First-principles data

Ba₂TiSnO₆ in Pmm2, No. 25, under uniaxial strain of +1.6% in the [001] direction, other dimensions fixed by PBEsol -> me* 0.36 m0
Ti₂PN in P4/mmm, No. 123, external pressure of 12 GPa by LDA -> D(E) averaged from about 0.2 eV below to about 0.2 eV above EF 0.528 states/eV per atom, average vF 5.459 10⁵ m/s
RbMg₂AsSe in I4̄m2, No. 119, with the lattice vectors of RbCd₂AsSe by PBEsol -> theoretical band gap Eg 0.7 eV
Li₂PdGa in F4̄3m, No. 216 by PBEsol -> minimum optical phonon frequency ω_min at the Γ point (imaginary modes negative) 155.6 cm⁻¹
ordered Ga₀.₅Al₀.₅N in P3m1, No. 156 by optB88-vdW -> direction-averaged hole mass mh (harmonic mean) 0.622 m0
TaMoN₂ in P3̄m1, No. 164 by BLYP -> heat of formation -0.6 eV atom⁻¹
ordered AlAs₀.₈Sb₀.₂ in I4̄m2, No. 119, -1% (001) biaxial strain by PBEsol -> energy relative to the unstrained structure 1.584 meV per atom, mean in-plane stress (negative in compression) -1.037 GPa
Cd₃S₂Se in P3m1, No. 156, -0.75% (0001) biaxial strain by PBE -> a-axis lattice constant 4.217 angstrom, unit-cell edge length c 20.92 angstrom, calculated density 4.951 g/cm^3, mean nearest-neighbour (NN) spacing 2.583 angstrom, shortest Cd nearest-neighbour distance 2.559 angstrom, d_max from Cd to its first coordination shell 2.677 angstrom
BaSrPdO₃ in Imm2, No. 44 by PBE -> me* 0.45 m0
WMo3S8, sheet, +3% uniaxial strain along a shortest lattice vector by r2SCAN -> theoretical band gap Eg 1.5 eV
PbGe₂C₃ in P3m1, No. 156 by PET-OMat-S (machine-learned potential) -> minimum optical phonon frequency ω_min at the Γ point (imaginary modes negative) 77.53 cm⁻¹
SrIn₂S₄ (strontium indium sulfide) in Cccm, No. 66, +4.5% shear, axes [010] and [100] by PET-OMat-S (machine-learned potential) -> energy relative to the unstrained structure 2.667 meV per atom, shearing stress (τ) 0.701 GPa
hexagonal gallium nitride, +1% (0001) biaxial strain by LDA -> me* 0.17 m0; vs measured: unstrained GaN (P63mc): electron mass = 0.2 m_e
rock-salt gallium arsenide in Fm3̄m, No. 225 by r2SCAN -> D(E) averaged from about 0.2 eV below to about 0.2 eV above EF 0.534 states/eV per atom, average vF 9.180 10⁵ m/s, Voigt–Reuss–Hill shear modulus 31.08 GPa, aggregate Young's modulus Y (VRH) 83.15 GPa, E − EZB 404.7 meV per atom, VRH Poisson's ratio 0.338; vs measured: GaAs (F-43m): Poisson's ratio = 0.24; GaAs (phase not stated): shear modulus = 46.6 GPa (isotropic average); GaAs (zincblende, F-43m): Young's modulus = 120 GPa
double perovskite barium nickel tungstate, +6.75% shear, axes [110] and [001] by MS2 -> total magnetic moment per atom 0.2 μ_B/atom
Sc₄Ir₇Co in C2/m, No. 12, uniaxially strained by +1.6% along [001] by MACE-MPA-0 (machine-learned potential) -> average volume per atom 17 Å³ per atom
Nb4TiCN4 in R3m, at 5 GPa by PET-OMat-S (machine-learned potential) -> average volume per atom 11 Å³ per atom
Bi₂RuFeO₆ in R3, No. 146 by PET-OMat-S (machine-learned potential) -> average volume per atom 13 Å³ per atom
Zr2HfN3 in Immm by LDA -> theoretical band gap Eg 0.0 eV
CdSnO₂ in P4mm, No. 99, external pressure of 3 GPa by r2SCAN+rVV10 -> theoretical smallest direct gap 1.311 eV
CdZnSe2 in P3m1 by PBEsol -> Voigt–Reuss–Hill shear modulus 19.66 GPa, aggregate Young's modulus Y (VRH) 52.85 GPa, single-crystal elastic constant C11 80.92 GPa, single-crystal elastic constant C12 44.14 GPa, single-crystal elastic constant C13 38.65 GPa
zinc-blende boron phosphide in F4̄3m, No. 216 by PBEsol -> average volume per atom 12 Å³ per atom; vs measured: volume = 11.77 Å³/atom (diffraction)
SnReS₄ in P3m1, No. 156, external pressure of 1 GPa by rev-vdW-DF2 -> D(E) averaged from about 0.2 eV below to about 0.2 eV above EF 0.437 states/eV per atom, spin polarization near EF 72.18 %, largest local spin magnetic moment μ_spin 0.766 μ_B
fluorite-type CoSi2 in Fm-3m, +1% uniaxial strain along [111] by GFN1-xTB (tight binding) -> average volume per atom 14 Å³ per atom; vs measured: unstrained CoSi2 (Fm-3m): volume = 12.87 Å³/atom (diffraction)